InSe in R3m, ultrathin sheet, 2 layers thick
functional: revPBE+D3(BJ)
E_vac − E_CBM: 4.41 eV
expt.: InSe (layered, R3m): electron affinity 4.45 eV (few layers)

Hf2ZrSe3Te3 in P3m1, neutral Hf vacancy (site 2 of 2), supercell size: 36 atoms, reference: pure elements
functional: r²SCAN
remark: doubtful: it includes the strain energy of another functional's geometry
formation energy: 4.95 eV

FeCo in Pm-3m
functional: r²SCAN
net magnetic moment μ: 2.38 μB per atom
expt.: saturation moment per atom 2.5 μB (0 K)

Hg3SeTe2 in P3m1, neutral Te vacancy (site 1 of 2), supercell size: 24 atoms, reference: pure elements
functional: DFT-LDA
remark: doubtful: it includes the strain energy of another functional's geometry
formation energy: 2.27 eV

NaNO2 in Imm2, (010) surface, 8.1 Å film
functional: PBEsol+D3(BJ)
remark: doubtful: it includes the strain energy of another functional's geometry
surface energy per unit area: 0.50 J/m2

TiGe2O6 in C2, (001) surface, 17.6 Å film
functional: HSE
computed direct gap E_g,dir: 5.694 eV

(010)-oriented ordered NbAs0.5P0.5 surface in Imm2, 3.4 Å thick
functional: PET-OMat-S (machine-learned potential)
surface energy per unit area: 1.81 J/m2

GeSi2N4 in P21/m, O-for-N substitution (site 2 of 4), 1 in every 16 substituted
functional: PBE+D3
net magnetic moment of the simulation cell (spin only): 0.999 μ_B
highest spin magnetic moment among all atomic sites: 0.320 μ_B

LaNiSi in I41md, neutral Ni self-interstitial, supercell size: 30 atoms, reference: pure elements
functional: GGA-PBEsol
remark: doubtful: it includes the strain energy of another functional's geometry
formation energy: 0.28 eV

ZrSnS2Se2 in P2/m
functional: PBE+D3(BJ)
ΔH_f: -0.92 eV atom⁻¹

GeSiO4 in Cmmm
functional: HSE
computed VBM–CBM gap: 4.95 eV

TaTi2NbO8 in Pmmm
functional: r²SCAN
V/N: 11.2 Å3/atom